First-principles data

Ir4Pd2ZnCuB4 (space group P1, no. 1)
functional: PET-MAD-S 1.6 (machine-learned potential)
formation energy: -0.34 eV/atom

MgZnF4 (space group Cmmm, no. 65), neutral Mg vacancy, under -2% of biaxial strain in the (001) plane ({001} on the underlying tetragonal axes), 24-atom cell, from the pure elements
functional: PBE+D3
remark: doubtful
formation energy: 12.32 eV

(010) NbMo2 surface (space group Fmmm, no. 69), 11.3 Å film
functional: DFT-PBEsol
work function: 4.59 eV

(110) Ru2Pt surface (space group C2/m, no. 12), 5.2 Å film
functional: DFT-PBEsol
mean distance to the nearest neighbour: 2.511 Å
distance between the film's outermost nuclei: 3.946 Å
shortest distance between two atoms: 2.436 Å

(0001) C40 niobium disilicide surface (space group P6422, no. 181), 11.0 Å film
functional: DFT-PBEsol
work function: 4.14 eV
experiment: NbSi2 (P6222): work function = 4.34 eV

CdI2-type platinum diselenide, nanosheet, 1 layer
functional: PET-OMAD-S (machine-learned potential)
remark: doubtful: it includes the strain energy of another functional's geometry
formation energy: -0.37 eV/atom

(0001) tin dioxide surface (space group P3121, no. 152), 8.3 Å film
functional: DFT-PBEsol
surface energy: 0.53 J/m2

(111) nickel disilicide surface (space group Fm-3m, no. 225), 9.3 Å film
functional: DFT-PBEsol
work function: 4.54 eV
experiment: NiSi2 (Fm-3m): work function = 5.03 eV

CoCu (space group R-3m, no. 166), neutral Co vacancy, 32-atom cell
functional: DFT-PBEsol
mean outward shift of the defect site's first shell of neighbours: -0.026 Å
largest shift of a host atom: 0.039 Å

(100) Mn2Fe2Co surface (space group C2/m, no. 12), 5.7 Å film
functional: DFT (r2SCAN)
work function: 4.01 eV

(110) cubic zirconium carbide surface, 10.0 Å film
functional: DFT (LDA)
remark: doubtful: it includes the strain energy of another functional's geometry
surface energy: 3.61 J/m2
experiment: ZrC (Fm-3m): mean surface energy = 0.9 J/m²

Sr2ZrSnO6 (space group I4/m, no. 87)
functional: DFT-PBE
formation energy: -2.78 eV/atom

TiSn2GeO8 (space group P-1)
functional: DFT-PBEsol
density: 6.097 g/cm³
mean distance to the nearest neighbour: 1.939 Å
lattice constant a: 4.676 Å
lattice constant b: 5.527 Å
lattice constant c: 5.545 Å
mean distance from Sn to its 6 nearest neighbours: 2.061 Å

(001) B1 magnesium sulfide surface, 10.4 Å film
functional: DFT (r2SCAN)
remark: doubtful: it includes the strain energy of another functional's geometry
surface energy: 0.51 J/m2

W2MoReS8 (space group Pm, no. 6), nanosheet, 1 layer
functional: PBE+D3(BJ)
density of states within about 0.2 eV of the Fermi level: 0.525 states/eV per atom

(010) CsNC surface (space group Amm2, no. 38), 17.2 Å film
functional: DFT (r2SCAN)
mean distance to the nearest neighbour: 1.869 Å
distance between the film's outermost nuclei: 14.70 Å
shortest distance between two atoms: 1.170 Å

β-CdH2O2, nanosheet, 4 layers
functional: rev-vdW-DF2
mean electron effective mass: 0.29 m_e

(10-10) tungsten mononitride surface (space group P63mc, no. 186), 5.1 Å film
functional: PET-OMAD-S (machine-learned potential)
surface energy: 1.26 J/m2

Ga (space group Cmce), (010) surface, 7.7 Å film
functional: MS2
work function: 4.34 eV
experiment: Ga (Cmce): work function = 4.25 eV

GaAl3Sb2As2 (space group Pm, no. 6)
functional: DFT (LDA)
formation energy: -0.29 eV/atom

CsTlClI (space group P4mm, no. 99), Se dopant on a Cl site, 25% Se
functional: DFT-PBE
net spin moment of the cell: 1 μB
largest spin moment on one atom: 0.199 μB

cristobalite silica (space group P41212, no. 92)
functional: MACE-MPA-0 (machine-learned potential)
volume: 15.5 Å³/atom
experiment: volume = 14.35 Å³/atom (diffraction)

BaTaSbO6 (space group P312, no. 149)
functional: DFT-PBE
calculated band gap: 2.77 eV

WTiMo2Te8 (space group Pm, no. 6), nanosheet, 1 layer
functional: PBE+D3(BJ)
cleavage energy: 0.70 J/m2

PtRh2Co3 (space group P1, no. 1)
functional: r²SCAN+rVV10
net magnetic moment: 1.40 μB/atom

Ti2SiGe (space group C2/m)
functional: PET-MAD-S 1.6 (machine-learned potential)
shear modulus (Hill average): 39.91 GPa
Young's modulus (Hill average): 108.2 GPa
Poisson's ratio (Hill average): 0.355
longitudinal speed of sound in a polycrystal: 5.753 km/s
transverse speed of sound in a polycrystal: 2.729 km/s
elastic Debye temperature: 368.9 K

BiSbTe3 (space group C2/m, no. 12), nanosheet, 1 layer
functional: HSE06@PBE
electron affinity: 4.03 eV

(11-20) ScCu2GaO4 surface (space group P-3m1, no. 164), 4.6 Å film
functional: DFT (LDA)
electron affinity: 3.96 eV

Cd2Al3CrS8 (space group R-3m, no. 166), neutral interstitial N, 28-atom cell
functional: DFT (r2SCAN)
largest shift of a host atom: 0.608 Å

ZnCd3Te4 (space group P-43m)
functional: PBE0@PBE
calculated widest gap near the Fermi level: 2.567 eV
calculated gap between filled and empty levels: 2.567 eV

Cs2HgTe2 (space group Pbam, no. 55)
functional: DFT-PBEsol
formation energy: -0.76 eV/atom

W3S5Se (space group Cm, no. 8)
functional: PBE+D3(BJ)
hole mass (harmonic mean over directions): 0.658 m_e